Crystal  Space group  measured  Method  Formation energy [eV per atom]
orthorhombic BeSiN2  Pna21  -  DFT-HSE06  -1.31
Ta2Se9  P-1  -  r2SCAN+rVV10  -0.52
AuRh3Ca2  R-3m  -  DFT-PBEsol  -0.46
InS  Fm-3m  InS (Pnnm): formation enthalpy = -138.1 kJ/mol (298.15 K)  r2SCAN+rVV10  -0.56
L12 SnPd3  Pm-3m  -  DFT-r2SCAN  -0.50
Cs2U3O14Te2  P-1  -  DFT-r2SCAN  -2.56
(C5H5NBr)(BF4)  C2/c  -  DFT-r2SCAN  -0.97
Ga3Sc10Te3  P-62m  -  r2SCAN+rVV10  -0.84
HfZr5N4  C2/m  -  DFT-r2SCAN  -1.57
Pd4Ge  P-1  -  DFT-r2SCAN  -0.34
SnSb4Se5S2  P-3m1  -  r2SCAN+rVV10  -0.30
GaPtCe2  Amm2  -  DFT-r2SCAN  -0.87
BaPt5Ge2  Immm  -  DFT-r2SCAN  -0.62
BeSc2Si3  P6/mmm  -  DFT-r2SCAN  -0.58
Sc2Ge2O7  P21/c  -  DFT-r2SCAN  -2.69
TeSe4  Cc  -  rev-vdW-DF2  0.13
Ti4ScSe8  C2  -  DFT-r2SCAN  -1.45
Nb3Se2  I4/mmm  -  DFT-r2SCAN  -0.72
Sc5P3  P63/mcm  -  r2SCAN+rVV10  -1.34
Ca3SrSi2  P21/m  -  DFT-r2SCAN  -0.54
orthorhombic NaTaO3  Pnma  formation enthalpy = -1378 kJ/mol (orthorhombic perovskite, powder, 298 K, oxide melt solution calorimetry with thermochemical cycle)  PBE0  -2.76
wolframite-type TaScO4  -  -  r2SCAN+rVV10  -3.53
BaTbCuO5B  P4bm  -  r2SCAN+U  -2.83
As8Te3  R-3m  -  DFT-r2SCAN  0.06
ZnV3O7  Pnma  -  DFT-r2SCAN  -2.41
InBiO4  Cmmm  -  r2SCAN+rVV10  -1.37
Lu2SrSe4  Pnma  -  r2SCAN+rVV10  -2.21
GaLiS2  Pna21  -  r2SCAN+rVV10  -1.19
Ti3Pb2O8  C2/m  -  DFT-r2SCAN  -2.70
In3Yb  Pm-3m  -  DFT-r2SCAN  -0.48
AgPdMg2  P4/mmm  -  DFT-r2SCAN  -0.47
Y5Al3  P63/mcm  -  DFT-r2SCAN  -0.33